Task: estimate the rev-vdW-DF2 result for I2 Si1 Te1 in C2/m.
Answer: formation enthalpy -0.1 eV/atom

Task: estimate the LDA result for AlPO4 (aluminum orthophosphate) in I-4 (-0.75% (001) biaxial strain) (remark: doubtful).
Answer: direction-averaged hole mass m_h (harmonic mean) 7.909 m₀

Q: What does PET-OMat-S (machine-learned potential) give for Cr3Si-type Nb3Sb (+2% (111) biaxial strain)?
A: The V/N is 19 A^3/atom.
When unstrained Nb3Sb (Pm-3n) is measured, the volume is 18.19 Å³/atom (diffraction).

Task: estimate the PBEsol result for CuGaO2 in R3m (+1% uniaxial strain along [1-100]).
Answer: mean transverse normal strain -0.449 %

Task: estimate the r2SCAN result for Ge2 Pd6 Si1 in P-62c (remark: doubtful: it includes the strain energy of another functional's geometry).
Answer: relative energy taking the P-62m atomic ordering with 50% unlike-species pairs as zero 32.08 meV atom⁻¹

Task: estimate the PBEsol result for CdMgTe2 in P3m1 (at 1.5 GPa).
Answer: calculated E_gap 1.4 eV

Q: What does PET-OMat-S (machine-learned potential) give for Cu1 Ti1 in R-3m?
A: The elastic tensor component C11 is 134.7 GPa, the elastic tensor component C12 is 87.73 GPa, the elastic tensor component C13 is 88.41 GPa, the elastic tensor component C33 is 214.8 GPa and the elastic tensor component C44 is 35.40 GPa.

Task: estimate the PBE0@PBE result for NaNbO3 (sodium niobium oxide) in Pna21 ((001) biaxial strain, ε_∥ = +3%, ε_⊥ = 0).
Answer: calculated E_gap 5.2 eV
Measurements on unstrained NaNbO3 (Pbcm) find a band gap of 3.4 eV (approximate typical value).